Calculated properties

We ran hybrid DFT (HSE06) on cubic TaAl7 (Fm-3m, No. 225) and found that its density of states within about 0.4 eV of the Fermi level is 0.522 states/eV per atom.

When Au_Pd in monoclinic PdCu4 (C2/m, No. 12) (1 in 6) is calculated with r²SCAN+rVV10, the substitution energy is 0.3 eV.

We ran DFT (r2SCAN) on orthorhombic barium hexafluorohafnate (BaHfF6) (Cmme, No. 67) (remark: doubtful: two programs disagree under PBEsol) and found that its formation energy is -4.2 eV/atom.

When a 2D sheet of rhombohedral silicon monophosphide (SiP) (R3m, No. 160) (2 layers) is calculated with r²SCAN+D3(BJ), the mean electron effective mass is 0.24 m_e.

When Al_Pd^{×} (site 3 of 4) in tetragonal Zr2Pd9Al (P4/mmm, No. 123) (24-atom cell, from the pure elements) is calculated with DFT (r2SCAN), the formation energy is 1.1 eV.

We ran DFT (PBEsol) on Pt_Zn^{×} in hexagonal La3Pt2NiZn3 (P-62m, No. 189) (27-atom cell, from the pure elements) and found that its formation energy is -0.8 eV.

We ran r²SCAN-L on v_Zr^{×} in trigonal ZrMoS2Te2 (P3m1, No. 156) (24-atom cell) and found that its density of states within about 0.4 eV of the Fermi level is 0.277 states/eV per atom.

When a (100) slab of Zr2Nb (about 8 Å thick, with V for the outermost Nb) is calculated with DFT (PBEsol), the mean distance to the nearest neighbour is 2.819 Å, the height between the outermost atoms is 6.441 Å and the distance from a replaced site to the nearest atom of the rest of the film is 2.490 Å.

We ran PBEsol+DMFT on Zn_Mn in cubic HfMn4Al (F-43m, No. 216) (1 in 16) and found that its largest lasting moment of a d shell in the paramagnet is 2.535 μB and its largest instantaneous moment of a d shell is 3.045 μB.

We ran HISS on the (100) facet of orthorhombic Fe2PdAl2B2 (Cmmm, No. 65) (4.3 Å film) (remark: doubtful: it includes the strain energy of another functional's geometry) and found that its surface energy is 2.5 J/m2.

When Zn_C in hexagonal beta-CuCNS (1 in 8) is calculated with DFT (r2SCAN), the theoretical widest gap near the Fermi level is 1.640 eV and the theoretical gap between filled and empty levels is 0.237 eV. When undoped CuCNS (P63mc) is measured, the band gap is 3.6 eV.

When orthorhombic Eu2CoRu3Si4 (C222, No. 21) is calculated with DFT (r2SCAN), the formation energy is -0.8 eV/atom.